{"formula": "Ba2TiMoO6", "sg": "P4/mmm, #123", "xc": "GGA-PBEsol", "atomic volume [Å^3/atom]": 12.7}
{"formula": "Be12V", "sg": "I4/mmm, #139", "case": "(001)-plane biaxial strain: +1%", "xc": "GGA-PBEsol", "atomic volume [Å^3/atom]": 8.5}
{"formula": "Mg2STe", "sg": "P3m1, #156", "xc": "PW91", "atomic volume [Å^3/atom]": 28.3}
{"formula": "Co3Pd", "sg": "Imm2", "case": "-2% uniaxial strain along [100]", "xc": "GGA-PBEsol", "atomic volume [Å^3/atom]": 11.5}
{"formula": "TaPtAl2", "sg": "Pmc21", "case": "-1% uniaxial strain along [001]", "xc": "GGA-PBEsol", "atomic volume [Å^3/atom]": 15.6}
{"formula": "rock-salt VN", "sg": "Fm-3m", "expt.": "volume = 8.77 Å³/atom (diffraction)", "xc": "rev-vdW-DF2", "atomic volume [Å^3/atom]": 8.6}
{"formula": "HfTi2Ni2Si3", "sg": "Pm, #6", "xc": "rSCAN", "atomic volume [Å^3/atom]": 14.4}
{"formula": "ScInO3", "sg": "R32, #155", "case": "[1-100] axis strained uniaxially by -0.5%", "xc": "SevenNet-l3i5 (machine-learned potential)", "atomic volume [Å^3/atom]": 12.6}